DFT results

- SiC (Amm2): DFT (r2SCAN) calculated smallest direct gap 0.530 eV; vs experiment: SiC (cubic, F-43m): smallest direct gap 6.0 eV (300 K)
- ZnLiRbO2(100) surface (C2/m, monoclinic), t_film = 14.3 Å: DFT (r2SCAN) calculated smallest direct gap 2.087 eV
- Bi3SbS2Te4 (Pm), sheet, 1 layer: HISS calculated smallest direct gap 1.579 eV
- Pb2MgS2Se(11-20) surface (P3m1, trigonal), t_film = 8.1 Å: HSE03 calculated smallest direct gap 2.469 eV
- GaAl2N3 (I-4m2), (100) surface, 6.3 Å film: DFT (PBEsol) calculated smallest direct gap 2.203 eV; vs experiment: GaAl2N3 (alloy, P63mc): band gap 4.87 eV (film, optical transmittance and reflectance)
- IrF3 (R-3c), (11-20) surface, 4.9 Å film: hybrid DFT (HSE06) calculated smallest direct gap 2.285 eV
- HfY2MgO6(010) surface (P2_1/c, monoclinic), t_film = 8.5 Å: HISS calculated smallest direct gap 5.185 eV
- TlKCl4(001) surface (I4_1/a, tetragonal), t_film = 3.8 Å: HSE12s calculated smallest direct gap 4.785 eV
- TeSe2 (R-3m, rhombohedral), two-dimensional structure, 3L: HSE06+D3 calculated smallest direct gap 1.005 eV
- AgCuIn2Se4 (I-42m), (100) surface, 8.9 Å film: HLE16 calculated smallest direct gap 0.655 eV; vs experiment: AgCuIn2Se4 (alloy, I-42d): band gap 1.14 eV (film, optical absorption)
- GaGeSe (R-3m, rhombohedral), two-dimensional structure, 1 layer thick: r²SCAN+rVV10 calculated smallest direct gap 0.952 eV
- TlSe-type thallium indium telluride(101) surface, t_film = 5.4 Å: DFT (LDA) calculated smallest direct gap 0.822 eV
- HgAgSI(010) surface (P2_12_12_1, orthorhombic), t_film = 11.3 Å: HSEsol calculated smallest direct gap 2.695 eV
- vacancy-ordered double perovskite Rb2HfCl6 (Fm-3m), (111) surface, 11.7 Å film: DFT (PBEsol) calculated smallest direct gap 4.143 eV
- TlLi2AsI6, (11-20) slab, slab thickness of about 11 Å, surface indexed in the ordered cell: hybrid DFT (HSE06) calculated smallest direct gap 2.327 eV
- ZnSn3O4 (Amm2, orthorhombic), two-dimensional structure, 3L: HISS calculated smallest direct gap 2.257 eV, hole mass (harmonic mean over directions) 1.303 m_e
- scheelite-type CaMoO4 (I41/a), (001) surface, 11.3 Å film: r²SCAN+rVV10 calculated smallest direct gap 3.716 eV; vs experiment: bulk CaMoO4 (tetragonal scheelite, I41/a): band gap 4.5 eV (single crystal, optical absorption)
- SrGe2As2 (R-3m, rhombohedral), two-dimensional structure, 3L: hybrid DFT (HSE06) calculated smallest direct gap 0.298 eV
- CsGeSbBr6 (P312), (11-20) surface, 3.6 Å film: DFT (PBEsol) calculated smallest direct gap 2.274 eV
- ScSb5Se6Te3 (Cm, monoclinic), two-dimensional structure, 1 layer thick: HSE06+D3 calculated smallest direct gap 1.444 eV
- ytterbium dibromide(010) surface (Pnnm, orthorhombic), t_film = 13.5 Å: hybrid DFT (HSE06) (remark: 4f levels left out) calculated smallest direct gap 5.673 eV
- K2CdSiTe4 (I-42m): revTPSS calculated smallest direct gap 1.329 eV
- ZrTiO4 (P-421m): DFT (LDA) calculated smallest direct gap 2.385 eV; vs experiment: ZrTiO4 (alloy, Pbcn): band gap 3.65 eV (diffuse reflectance at room temperature)
- brookite (titanium(IV) oxide), (010) face, t_film = 13.8 Å: hybrid DFT (HSE06) calculated smallest direct gap 3.839 eV; vs experiment: bulk TiO2 (brookite, Pbca): band gap 3.0 eV
- Ge5Si(10-11) surface (P-62m, hexagonal), 8.8 Å layer with hydrogen surface passivation: hybrid DFT (HSE06) calculated smallest direct gap 2.137 eV, surface energy relative to the bulk and H2 molecules 0.341 J/m²
- Nb2ZrBaO8(10-10) surface (P-3m1, trigonal), t_film = 5.1 Å: TASK calculated smallest direct gap 2.387 eV
- trimagnesium dibismuthide, (0001) slab, thickness ≈ 14 Å, As substituted for the outermost Bi: HSE12s calculated smallest direct gap 0.678 eV
- Ca2ZrO4 (Pbam), (100) surface, 11.4 Å film: DFT (PBEsol) calculated smallest direct gap 2.814 eV
- CdCaBaSb2(100) surface (Cmc2_1, orthorhombic), t_film = 7.1 Å: hybrid DFT (HSE06) calculated smallest direct gap 0.812 eV
- HgZn4S4Se (Imm2), (010) surface, 7.8 Å film: hybrid DFT (HSE06) calculated smallest direct gap 2.441 eV
- CsRbCaCl4 (I4mm): hybrid DFT (HSE06) calculated smallest direct gap 6.325 eV
- CdSnO2 (P21/m), (001) surface, 15.3 Å film: r²SCAN+D3(BJ)-ATM calculated smallest direct gap 1.522 eV